Simulation summary

MgCdZn2Te4 (I-42m) was studied in Boltzmann equation in r²SCAN+rVV10, where its fraction of the phonon thermal conductivity carried by interband tunneling at room temperature (r2SCAN BTE) equals 1.37 %, its maximum-to-minimum directional phonon thermal conductivity ratio at room temperature from vdW-corrected r²SCAN equals 1.13, its vdW-corrected r2SCAN phonon thermal conductivity κ_ph in the direction of poorest heat conduction at room temperature equals 5.77 W/m-K, its mean fractional phonon linewidth ⟨Γ/ω⟩ at room temperature from vdW-corrected r²SCAN equals 1.2 % and its Tr(κ_L)/3 at room temperature from DFT (r2SCAN) and the Boltzmann transport equation equals 6.28 W/m-K.
beta-Si3N4 was studied in Boltzmann equation in r²SCAN, where its fraction of the phonon thermal conductivity carried by interband tunneling at room temperature (r2SCAN BTE) equals 0.09 %, its κ_L anisotropy (max/min) at room temperature from the r²SCAN phonon BTE equals 2.35, its smallest eigenvalue of the κ_L tensor at room temperature (r2SCAN-BTE) equals 133.54 W/m-K, its average phonon broadening relative to mode frequency at room temperature from the BTE with the r2SCAN functional equals 0.18 %, its Tr(κ_L)/3 at room temperature from DFT (r2SCAN) and the Boltzmann transport equation equals 193.81 W/m-K and its r2SCAN orientationally averaged lattice thermal conductivity κ_lat for 20 nm grains at room temperature equals 24.27 W/m-K. Experimentally, it has a thermal conductivity of 20 W/(m K) (ceramic, 298 K, hot-pressed 1900 °C, 4 wt% Y2O3 additive).
Within Boltzmann equation in r²SCAN, tetragonal KLiTe (P4/nmm) is found to have a fraction of the phonon thermal conductivity carried by interband tunneling at room temperature (r2SCAN BTE) of 2.84 %, a κ_L anisotropy (max/min) at room temperature from the r²SCAN phonon BTE of 1.94, a smallest eigenvalue of the κ_L tensor at room temperature (r2SCAN-BTE) of 1.46 W/m-K, an average phonon broadening relative to mode frequency at room temperature from the BTE with the r2SCAN functional of 2.16 % and a Tr(κ_L)/3 (r2SCAN, T = 300 K) of 2.37 W/m-K.
Within Boltzmann equation in r²SCAN+rVV10, tetragonal ordered AlSb0.5As0.5 (I-42d) is found to have a fraction of the phonon thermal conductivity carried by interband tunneling at room temperature (r2SCAN BTE) of 0.43 %, a κ_L anisotropy (max/min) at room temperature from the r²SCAN phonon BTE of 1.09, a smallest eigenvalue of the κ_L tensor at room temperature (r2SCAN-BTE) of 39.65 W/m-K, an average phonon broadening relative to mode frequency at room temperature from the BTE with the r2SCAN functional of 0.24 % and a mean phonon thermal conductivity κ_ph at room temperature calculated using r2SCAN with van der Waals corrections of 42.01 W/m-K.
Within Boltzmann equation in r²SCAN, wolframite InNbO4 is found to have a fraction of the phonon thermal conductivity carried by interband tunneling at room temperature (r2SCAN BTE) of 3.95 %, a κ_L anisotropy (max/min) at room temperature from the r²SCAN phonon BTE of 1.81, a smallest eigenvalue of the κ_L tensor at room temperature (r2SCAN-BTE) of 6.83 W/m-K, an average phonon broadening relative to mode frequency at room temperature from the BTE with the r2SCAN functional of 1.73 % and a Tr(κ_L)/3 (r2SCAN, T = 300 K) of 9.77 W/m-K.
Within Boltzmann equation in r²SCAN, bridgmanite (MgSiO3) (Pnma) is found to have a fraction of the phonon thermal conductivity carried by interband tunneling at room temperature (r2SCAN BTE) of 5.32 %, a maximum-to-minimum directional phonon thermal conductivity ratio at room temperature from the r²SCAN functional of 1.08, a r2SCAN phonon thermal conductivity κ_ph in the direction of poorest heat conduction at room temperature of 14.89 W/m-K, a mean fractional phonon linewidth ⟨Γ/ω⟩ at room temperature from r²SCAN of 1.2 % and a Tr(κ_L)/3 at room temperature from DFT (r2SCAN) and the Boltzmann transport equation of 15.65 W/m-K. In experiments on it, the thermal conductivity is 5.1 W/(m K) (polycrystal, 295 K).
Within Boltzmann equation in r²SCAN+rVV10, Cd3ZnS4 (Pmn21) is found to have a fraction of the phonon thermal conductivity carried by interband tunneling at room temperature (r2SCAN BTE) of 1.45 %, a κ_L anisotropy (max/min) at room temperature from the r²SCAN phonon BTE of 1.16, a smallest eigenvalue of the κ_L tensor at room temperature (r2SCAN-BTE) of 6.66 W/m-K, a mean fractional phonon linewidth ⟨Γ/ω⟩ at room temperature from vdW-corrected r²SCAN of 0.9 % and a Tr(κ_L)/3 at room temperature from DFT (r2SCAN) and the Boltzmann transport equation of 7.11 W/m-K.
trigonal ZrTeSe (P3m1) was studied in Boltzmann equation in r²SCAN+rVV10 (remark: relaxed again to a c axis 7% shorter than its try's), where its fraction of the phonon thermal conductivity carried by interband tunneling at room temperature (r2SCAN BTE) equals 0.69 % and its average phonon broadening relative to mode frequency at room temperature from the BTE with the r2SCAN functional equals 1.46 %.
monoclinic LaCuSe2 (P2_1/c) was studied in Boltzmann equation in r²SCAN, where its fraction of the phonon thermal conductivity carried by interband tunneling at room temperature (r2SCAN BTE) equals 17.22 %, its κ_L anisotropy (max/min) at room temperature from the r²SCAN phonon BTE equals 1.21, its smallest eigenvalue of the κ_L tensor at room temperature (r2SCAN-BTE) equals 1.17 W/m-K, its average phonon broadening relative to mode frequency at room temperature from the BTE with the r2SCAN functional equals 5.75 % and its Tr(κ_L)/3 (r2SCAN, T = 300 K) equals 1.3 W/m-K.
Within Boltzmann equation in r²SCAN+rVV10, CuSn2As3 (Cc) is found to have a fraction of the phonon thermal conductivity carried by interband tunneling at room temperature (r2SCAN BTE) of 1.35 % and an average phonon broadening relative to mode frequency at room temperature from the BTE with the r2SCAN functional of 1.16 %.
cubic Mg3GaN (Pm-3m) was studied in Boltzmann equation in r²SCAN, where its fraction of the phonon thermal conductivity carried by interband tunneling at room temperature (r2SCAN BTE) equals 2.85 % and its average phonon broadening relative to mode frequency at room temperature from the BTE with the r2SCAN functional equals 1.50 %.
Ga2SiTe (I-42d) was studied in Boltzmann equation in r²SCAN+rVV10, where its fraction of the phonon thermal conductivity carried by interband tunneling at room temperature (r2SCAN BTE) equals 0.82 %, its κ_L anisotropy (max/min) at room temperature from the r²SCAN phonon BTE equals 1.15, its smallest eigenvalue of the κ_L tensor at room temperature (r2SCAN-BTE) equals 11.13 W/m-K, its average phonon broadening relative to mode frequency at room temperature from the BTE with the r2SCAN functional equals 0.59 % and its Tr(κ_L)/3 at room temperature from DFT (r2SCAN) and the Boltzmann transport equation equals 12.21 W/m-K.
Within Boltzmann equation in r²SCAN, orthorhombic LuAlO3 is found to have a fraction of the phonon thermal conductivity carried by interband tunneling at room temperature (r2SCAN BTE) of 4.66 %, a κ_L anisotropy (max/min) at room temperature from the r²SCAN phonon BTE of 1.12, a r2SCAN phonon thermal conductivity κ_ph in the direction of poorest heat conduction at room temperature of 10.28 W/m-K, an average phonon broadening relative to mode frequency at room temperature from the BTE with the r2SCAN functional of 1.39 % and a Tr(κ_L)/3 at room temperature from DFT (r2SCAN) and the Boltzmann transport equation of 11.06 W/m-K. In the lab, LuAlO3 (Pnma) shows a thermal conductivity of 11 W/(m K) (perovskite, single crystal, 298 K, undoped, approximate average of literature data).
orthorhombic Ba3In2N4 (Pnna) was studied in Boltzmann equation in r²SCAN, where its fraction of the phonon thermal conductivity carried by interband tunneling at room temperature (r2SCAN BTE) equals 37.34 %, its κ_L anisotropy (max/min) at room temperature from the r²SCAN phonon BTE equals 1.58, its r2SCAN phonon thermal conductivity κ_ph in the direction of poorest heat conduction at room temperature equals 0.91 W/m-K, its average phonon broadening relative to mode frequency at room temperature from the BTE with the r2SCAN functional equals 4.32 % and its Tr(κ_L)/3 at room temperature from DFT (r2SCAN) and the Boltzmann transport equation equals 1.12 W/m-K.
RhSbTe (P213) was studied in Boltzmann equation in r²SCAN, where its fraction of the phonon thermal conductivity carried by interband tunneling at room temperature (r2SCAN BTE) equals 1.14 %, its κ_L anisotropy (max/min) at room temperature from the r²SCAN phonon BTE equals 1.00, its smallest eigenvalue of the κ_L tensor at room temperature (r2SCAN-BTE) equals 16.22 W/m-K, its average phonon broadening relative to mode frequency at room temperature from the BTE with the r2SCAN functional equals 0.24 % and its Tr(κ_L)/3 at room temperature from DFT (r2SCAN) and the Boltzmann transport equation equals 16.22 W/m-K.
Ba3Ir2O9 (R-3c) was studied in Boltzmann equation in r²SCAN, where its fraction of the phonon thermal conductivity carried by interband tunneling at room temperature (r2SCAN BTE) equals 11.27 % and its mean fractional phonon linewidth ⟨Γ/ω⟩ at room temperature from r²SCAN equals 1.9 %.
Within Boltzmann equation in r²SCAN, tetragonal BeZnSi2As4 (I-4) is found to have a fraction of the phonon thermal conductivity carried by interband tunneling at room temperature (r2SCAN BTE) of 0.15 %, a κ_L anisotropy (max/min) at room temperature from the r²SCAN phonon BTE of 1.12, a smallest eigenvalue of the κ_L tensor at room temperature (r2SCAN-BTE) of 36.21 W/m-K, an average phonon broadening relative to mode frequency at room temperature from the BTE with the r2SCAN functional of 0.41 % and a Tr(κ_L)/3 (r2SCAN, T = 300 K) of 39.0 W/m-K.
Within Boltzmann equation in r²SCAN+rVV10, half-Heusler TiNiSn is found to have a fraction of the phonon thermal conductivity carried by interband tunneling at room temperature (r2SCAN BTE) of 0.00 %, a κ_L anisotropy (max/min) at room temperature from the r²SCAN phonon BTE of 1.00, a smallest eigenvalue of the κ_L tensor at room temperature (r2SCAN-BTE) of 18.60 W/m-K, an average phonon broadening relative to mode frequency at room temperature from the BTE with the r2SCAN functional of 0.50 %, a Tr(κ_L)/3 at room temperature from DFT (r2SCAN) and the Boltzmann transport equation of 18.60 W/m-K and an average lattice thermal conductivity at room temperature for a grain size of 20 nm (r2SCAN+rVV10) of 4.42 W/m-K. Measurements on TiNiSn (F-43m) find a thermal conductivity of 9 W/(m K) (half-Heusler, 298 K, total, approximate).
Within Boltzmann equation in r²SCAN, monoclinic SrLaZnRuO6 (Pc) is found to have a fraction of the phonon thermal conductivity carried by interband tunneling at room temperature (r2SCAN BTE) of 15.74 % and a mean fractional phonon linewidth ⟨Γ/ω⟩ at room temperature from r²SCAN of 3.2 %.
ZnBeTe2 (P-4m2) was studied in Boltzmann equation in r²SCAN+rVV10, where its fraction of the phonon thermal conductivity carried by interband tunneling at room temperature (r2SCAN BTE) equals 0.19 %, its κ_L anisotropy (max/min) at room temperature from the r²SCAN phonon BTE equals 1.20, its smallest eigenvalue of the κ_L tensor at room temperature (r2SCAN-BTE) equals 18.86 W/m-K, its average phonon broadening relative to mode frequency at room temperature from the BTE with the r2SCAN functional equals 0.50 % and its mean phonon thermal conductivity κ_ph at room temperature calculated using r2SCAN with van der Waals corrections equals 21.38 W/m-K.
Within Boltzmann equation in r²SCAN+rVV10, tetragonal NaZn2InTe4 (I-42m) is found to have a fraction of the phonon thermal conductivity carried by interband tunneling at room temperature (r2SCAN BTE) of 4.70 %, a κ_L anisotropy (max/min) at room temperature from the r²SCAN phonon BTE of 1.26, a smallest eigenvalue of the κ_L tensor at room temperature (r2SCAN-BTE) of 1.45 W/m-K, an average phonon broadening relative to mode frequency at room temperature from the BTE with the r2SCAN functional of 2.10 % and a Tr(κ_L)/3 at room temperature from DFT (r2SCAN) and the Boltzmann transport equation of 1.70 W/m-K.
Within Boltzmann equation in r²SCAN+rVV10, hexagonal Al4SiC4 is found to have a fraction of the phonon thermal conductivity carried by interband tunneling at room temperature (r2SCAN BTE) of 1.09 %, a κ_L anisotropy (max/min) at room temperature from the r²SCAN phonon BTE of 1.61, a smallest eigenvalue of the κ_L tensor at room temperature (r2SCAN-BTE) of 20.71 W/m-K, an average phonon broadening relative to mode frequency at room temperature from the BTE with the r2SCAN functional of 0.87 %, a Tr(κ_L)/3 at room temperature from DFT (r2SCAN) and the Boltzmann transport equation of 29.18 W/m-K and an average lattice thermal conductivity at room temperature for a grain size of 20 nm (r2SCAN+rVV10) of 9.69 W/m-K.
rhombohedral ordered Cd0.5Zn0.5Se0.5S0.5 (R3m) was studied in Boltzmann equation in r²SCAN, where its fraction of the phonon thermal conductivity carried by interband tunneling at room temperature (r2SCAN BTE) equals 1.77 %, its κ_L anisotropy (max/min) at room temperature from the r²SCAN phonon BTE equals 1.07, its smallest eigenvalue of the κ_L tensor at room temperature (r2SCAN-BTE) equals 5.41 W/m-K, its average phonon broadening relative to mode frequency at room temperature from the BTE with the r2SCAN functional equals 3.23 % and its Tr(κ_L)/3 at room temperature from DFT (r2SCAN) and the Boltzmann transport equation equals 5.53 W/m-K.
CaSnTeO6 (P312) was studied in Boltzmann equation in r²SCAN, where its fraction of the phonon thermal conductivity carried by interband tunneling at room temperature (r2SCAN BTE) equals 1.41 %, its κ_L anisotropy (max/min) at room temperature from the r²SCAN phonon BTE equals 2.41, its smallest eigenvalue of the κ_L tensor at room temperature (r2SCAN-BTE) equals 5.20 W/m-K, its average phonon broadening relative to mode frequency at room temperature from the BTE with the r2SCAN functional equals 0.91 % and its Tr(κ_L)/3 (r2SCAN, T = 300 K) equals 10.1 W/m-K.